First-principles data

- rorisite (CaFCl) (space group No. 129), at 6 GPa: GGA-PBEsol frequency of the lowest Γ-point optical mode (negative values denote imaginary frequencies) 160.7 cm-1, direction-averaged lattice contribution to the thermal conductivity at room temperature 6.721 W/m-K, basal-plane (⊥ c) lattice thermal conductivity at room temperature 7.598 W/m-K, c-axis κ_lat at room temperature 4.966 W/m-K, average κL at room temperature (isotopically pure) 6.892 W/m-K
- CdI2-type palladium ditelluride, +1.6% biaxial strain in the (0001) plane: r²SCAN volume 25.4 Å^3/atom [experimental value: unstrained PdTe2 (P-3m1): volume = 23.90 Å³/atom (113 K, diffraction)]
- ZrHfC (space group R3m): GGA-PBEsol near-Fermi-level density of states (DOS, window half-width ≈ 0.2 eV) 0.499 states/eV per atom, mean carrier speed at the Fermi energy 3.935 10⁵ m/s, VRH shear modulus G 75.73 GPa, modulus of elasticity (Hill average) 191.8 GPa, C11 295.6 GPa, C12 68.80 GPa
- CdZnSe2 (space group P-4m2), -3% uniaxial strain along [001]: HSE06@PBE calculated VBM–CBM gap 1.79 eV [experimental value: unstrained CdZnSe2 (alloy, F-43m): band gap = 2.1 eV (experimental value quoted from Adachi's 2009 compilation)]